{"compound": "GeBi2Te4", "space_group": "No. 119", "expt.": "GeBi2Te4 (R-3m): highest zone-centre phonon = 152 cm⁻¹ (single crystal, 300 K, Raman scattering)", "method": "GGA-PBEsol", "remark": "without LO-TO splitting", "top optical phonon [cm-1]": 106}
{"compound": "Ni3Te4", "space_group": "No. 166", "method": "MACE-MPA-0 (machine-learned potential)", "remark": "without LO-TO splitting", "top optical phonon [cm-1]": 182}
{"compound": "LiHfRhPb", "space_group": "No. 216", "method": "PET-OMat-S (machine-learned potential)", "remark": "without LO-TO splitting", "top optical phonon [cm-1]": 354}
{"compound": "Hf3Si5Ge", "space_group": "No. 5", "method": "GGA-PBEsol", "remark": "without LO-TO splitting", "top optical phonon [cm-1]": 352}